| compound | symmetry | system | expt. | functional | result |
|---|---|---|---|---|---|
| M'-YTaO4 | P2/c | - | formation enthalpy -2067 kJ/mol (M' monoclinic, powder, 298 K, oxide melt solution calorimetry with literature oxide enthalpies) | PBEsol | energy of formation -3.5 eV/atom |
| In3P2As | P3m1 | (11-20) surface, 6.3 Å film | - | HSE06@PBE | ionization energy 5.5 eV |
| Ni | - | thin (110)-oriented layer, ca. 7 Å thick | - | PBE | density of states within about 0.2 eV of the Fermi level 1.669 states/eV per atom; spin polarisation near the Fermi level -82.17 %; largest spin moment on one atom 0.792 μB |
| Heusler Co2MnSi(110) | Fm-3m | 5.9 Å thick | - | SevenNet-0 (machine-learned potential) | surface energy 1.8 J/m2 |